Formula	Space group	Case	Method	Remark	Result	expt.
Sr2AlNbO6 (strontium aluminum niobate)	P4/mmm, tetragonal	-	r2SCAN	-	computed bandgap energy 0.86 eV	-
TaAsBr	-	two-dimensional (2D) nanosheet	r2SCAN	doubtful	electronic DOS in a window of about ±0.4 eV centered on the Fermi energy 0.655 states/eV per atom	-
CuCl (cuprous chloride)	-	(110) thin film, t ≈ 9 Å, outermost Cl atoms replaced with I	PBEsol	-	EA 3.79 eV	-
wurtzite InN	P63mc	Ga substituting for In, 1 in 18	MACE-MPA-0 (machine-learned potential)	-	energy of substitution -0.88 eV	-
HfZrGe2O8	I-4m2	-	PBEsol	-	formation enthalpy -2.62 eV/atom	-
NiFe intermetallic	P-6m2, hexagonal	(11-20) face, 5.0 Å thick film	PBE	-	magnetic moment 1.80 μB per atom	-
orthorhombic iridium monosilicide	-	(001) face, 12.5 Å thick film	PBEsol	-	vacuum work function 4.85 eV	IrSi (Pnma): work function 5.08 eV (photoemission in UHV)
ZnGePAs	R3m	-	PET-MAD-S 1.6 (machine-learned potential)	-	formation enthalpy -0.23 eV/atom	-
Ti2N2O	Cmc2_1, orthorhombic	neutral V(O) defect, 30-atom simulation cell, with respect to the elemental phases	SevenNet-l3i5 (machine-learned potential)	-	defect formation enthalpy ΔHf 5.72 eV	-
GeSi2N4	Pm, monoclinic	-	PBEsol	-	lattice constant a 7.766 angstrom; lattice constant b 2.977 angstrom; c-axis length 7.794 angstrom; angle β between the conventional lattice vectors a and c 119.6 deg	-
Ga5P3As2	R3m, rhombohedral	-	PBE	without LO-TO splitting	maximum zone-center phonon frequency (no LO-TO splitting) 362 cm⁻¹	-
TiWRh2 intermetallic	P4/mmm, tetragonal	(110) face, 5.9 Å thick film	rev-vdW-DF2	-	vacuum work function 4.62 eV	-